Experimentally, Cd0.5Zn0.5Se (alloy, F-43m) has a band gap of 2.1 eV (experimental value quoted from Adachi's 2009 compilation). Within PBEsol, ordered Cd$_{0.5}$Zn$_{0.5}$Se in R3m is found to have a calculated lowest direct band-gap energy E$_{dir}$ of 0.615 eV. Within GW (G₀W₀@PBE), half-Heusler BiCoZr is found to have a calculated lowest direct band-gap energy E$_{dir}$ of 1.789 eV. AsTaF$_{8}$ in Cmmm (on the lattice of SbTaF8) was studied in HSE06@PBE, where its calculated lowest direct band-gap energy E$_{dir}$ equals 4.391 eV. Within HSE03, K2NiF4-type dicalcium germanate is found to have a calculated lowest direct band-gap energy E$_{dir}$ of 5.320 eV. SnGe$_{2}$SiO$_{8}$ in C2/m was studied in HSE06@PBE, where its calculated lowest direct band-gap energy E$_{dir}$ equals 4.121 eV. Within r2SCAN, InBiC3N6 in R3c is found to have a calculated lowest direct band-gap energy E$_{dir}$ of 3.101 eV. CdLi$_{6}$O$_{4}$ in P4$_{2}$/nmc (on the lattice of Li6ZnO4) was studied in PBE, where its calculated lowest direct band-gap energy E$_{dir}$ equals 3.152 eV. LaMg$_{2}$Te$_{3}$F in P$\bar{6}$m2 (+2.4% biaxial strain in the (0001) plane) was studied in PBE, where its calculated lowest direct band-gap energy E$_{dir}$ equals 1.343 eV.